## tetragonal Rb2HgF4 (I4/mmm, #139), pressurized to 1.5 GPa
r2SCAN results
V/N: 20.0 A^3/atom

## monoclinic ScBN2 (C2/m, #12)
LDA results
V/N: 8.9 A^3/atom

## δ-WN, +3% (0001) biaxial strain
PBEsol results
V/N: 10.5 A^3/atom
observed: unstrained WN (P-6m2): volume 10.23 Å³/atom (diffraction)

## rhombohedral ZnGeS2 (R-3m, #166)
WC results
V/N: 17.7 A^3/atom

## tetragonal SrCuZnGe2 (I-4m2, #119), +0.75% (001) biaxial strain
PET-MAD-S 1.6 (machine-learned potential) results
V/N: 19.3 A^3/atom

## Fe3Pt2Ni3 (P4mm)
rev-vdW-DF2 results
V/N: 12.3 A^3/atom

## rhombohedral Sn2Pb3Si3 (R3m, #160)
PBE results
V/N: 29.6 A^3/atom

## SnPtS4 (P-3m1)
PET-OMAD-S+D3(BJ) (machine-learned potential) results
remark: doubtful: it relaxed to a cell whose proportions differ from the given one's by over 8%
V/N: 18.3 A^3/atom

## trigonal ordered Cd0.5Zn0.5Se (P3m1, #156)
PBE results
V/N: 26.7 A^3/atom

## cubic Na3ScF6 (Fm-3m, #225)
r2SCAN results
V/N: 14.2 A^3/atom
observed: Na3ScF6 (P21/c): volume 13.20 Å³/atom (diffraction)

## Ag2InGaO4 (C2/m)
r2SCAN+D3(BJ)-ATM results
V/N: 13.2 A^3/atom

## Pt3Bi2Se2 (I213)
MACE-MPA-0 (machine-learned potential) results
V/N: 23.3 A^3/atom

## monoclinic KH2PO3S (Cm, #8), +0.5% (010) biaxial strain
PBEsol results
V/N: 14.2 A^3/atom
observed: unstrained KH2PO3S (Cm): volume 14.40 Å³/atom (293 K, diffraction)

## tetragonal Sr2RuNbO6 (P4/mmm, #123), under uniaxial strain of +1% in the [110] direction
MACE-MPA-0 (machine-learned potential) results
V/N: 13.4 A^3/atom

## monoclinic GaB5P6 (Cm, #8), +1.5% (001) biaxial strain
MACE-MPA-0 (machine-learned potential) results
V/N: 13.1 A^3/atom

## orthorhombic Mo3ReS8 (Pmm2, #25), +1% (010) biaxial strain
PBE+D3(BJ) results
V/N: 17.4 A^3/atom